According to PBE+rVV10L, Sr3ScNbO7 (space group I4mm) (remark: doubtful: it includes the strain energy of another functional's geometry) has a formation energy of -3.04 eV per atom.
At the PET-MAD-S 1.6 (machine-learned potential) level, HfWN2 (space group Ama2) shows a shear modulus (Hill average) of 220.8 GPa, a Young's modulus (Hill average) of 527.3 GPa, a highest zone-centre vibration of the computed cell of 652.5 cm⁻¹, an energy relative to the P-6m2 order with 25% unlike pairs of -89.01 meV/atom, a Poisson's ratio (Hill average) of 0.194 and a longitudinal speed of sound in a polycrystal of 6.242 km/s.
According to DFT-PBE, Hf2Ti3N5 (space group R-3m) (+1.6% uniaxial strain along [0001]) has a density of states within about 0.2 eV of the Fermi level of 0.379 states/eV per atom.
At the vdW-DF2 level, ordered In0.2Al0.8Sb (space group R3m) (at 2 gigapascals) (remark: doubtful: the result may owe much to the strain of another method's geometry) shows a calculated smallest direct gap of 0.986 eV.
As measured, BN (P63/mmc) has a volume of 9.04 Å³/atom (diffraction). According to r2SCAN+rVV10, h-BN (space group P63/mmc) has a volume of 8.8 Å³ per atom.
Experiment gives SrRuO3 (Pnma) an ordered moment of 1.4 μB (for Ru, neutron powder diffraction). According to DFT-PBE, cubic SRO (space group Pm-3m) (remark: not the ground state; doubtful) has a largest spin moment on one atom of 1.430 μB.
At the DFT (LDA) level, Fe9Pt2Pd (space group P4/mmm) shows a density of states within about 0.4 eV of the Fermi level of 1.288 states/eV per atom, a spin polarisation near the Fermi level of -16.46 % and a largest spin moment on one atom of 2.541 μB.
According to DFT-r2SCAN, BiScAlN3 (space group P3m1) (remark: doubtful: the gap is so narrow that the bands may be inverted) has a mean electron effective mass of 1.52 electron masses.
At the DFT-r2SCAN level, Pt3Ni4 (space group C2/m) (alternating spin-up and spin-down (010) planes) (remark: doubtful) shows a density of states within about 0.4 eV of the Fermi level of 1.167 states/eV per atom.
At the DFT-PBEsol level, MnFe3Co4 (space group Cm) (+1.6% equibiaxial strain in (001)) shows a longest distance from Fe to its first shell of neighbours of 2.477 Å and a strain normal to the (001) plane of -1.197 %.
According to MACE-MPA-0 (machine-learned potential), Mn2FePtCu4 (space group Pmm2) has a bulk modulus of 146 GPa.
At the MACE-MPA-0 (machine-learned potential) level, Ba2BiNbO6 (space group Fm-3m) shows a lowest optical phonon at the zone centre (negative if imaginary) of -132.8 cm⁻¹.
At the SCAN level, ordered Zr0.75Ti0.25O2 (space group Amm2) (-0.5% [100] uniaxial strain) shows a calculated band gap of 3.08 eV.
At the PET-MAD-S 1.6 (machine-learned potential) level, Ti4CN2 (space group I4/mmm) shows an elastic constant C44 of 136.9 GPa, a Poisson's ratio (Hill average) of 0.221, a longitudinal speed of sound in a polycrystal of 8.807 km/s, a transverse speed of sound in a polycrystal of 5.269 km/s and an elastic Debye temperature of 780.7 K.
At the DFT (LDA) level, ordered Ge0.2Si0.8C (space group I-4) (-1% [110] uniaxial strain) shows a volume of 10.3 Å³ per atom.
According to GW (G0W0 from PBE), AlBN2 (space group P3m1) has a calculated band gap of 5.52 eV.
In experiments on unstrained Si3N4 (Fd-3m), the band gap is 5.05 eV. At the HSE06@PBE level, β-silicon nitride (space group P63/m) (+0.5% equibiaxial strain in (0001)) shows a calculated smallest direct gap of 6.070 eV.
As measured, Mg (P63/mmc) has a volume of 23.79 Å³/atom (diffraction). According to DFT-PBEsol, hcp magnesium (space group P63/mmc) has a volume of 22.5 Å³ per atom.
At the DFT-PBEsol level, Ge3Si3N8 (space group Pm) (-3% biaxial strain in the (001) plane) (remark: doubtful) shows a hole mass (harmonic mean over directions) of 8.903 m_e.
At the DFT-PBE level, K2NaMnF6 (space group I4/mmm) (+1.2% equibiaxial strain in (001)) shows a largest spin moment on one atom of 3.606 μB, an energy relative to the unstrained cell of 0.807 meV/atom and a mean in-plane stress, positive in tension of 0.982 GPa.
According to DFT-PBEsol, GeSiN2O (space group P21) (+1.5% equibiaxial strain in (100)) (remark: doubtful) has a hole mass (harmonic mean over directions) of 6.293 m_e.
At the DFT-PBEsol level, TaWN2 (space group Pmm2) (ordering with Pmm2 symmetry, 17% of pairs unlike) shows a formation energy of -0.84 eV per atom.
At the PBE+D3(BJ) level, In2AlN3 (space group P3m1) shows a calculated smallest direct gap of 0.228 eV.
Measurements on unstrained SiO2 (α-cristobalite (cubic), Fd-3m) find a = 7.16 Å (high-temperature cubic form). Measurements on unstrained SiO2 (β-cristobalite, Fd-3m) find a density of 2.19 g/cm³. At the DFT-PBEsol level, high cristobalite (silica) (+1% equibiaxial strain in (111)) shows a lattice constant a of 7.462 Å, a density of 1.922 g/cm³, a mean distance to the nearest neighbour of 1.613 Å, a shortest distance from Si to its first shell of neighbours of 1.609 Å, a longest distance from Si to its first shell of neighbours of 1.618 Å and a strain normal to the (111) plane of -0.729 %.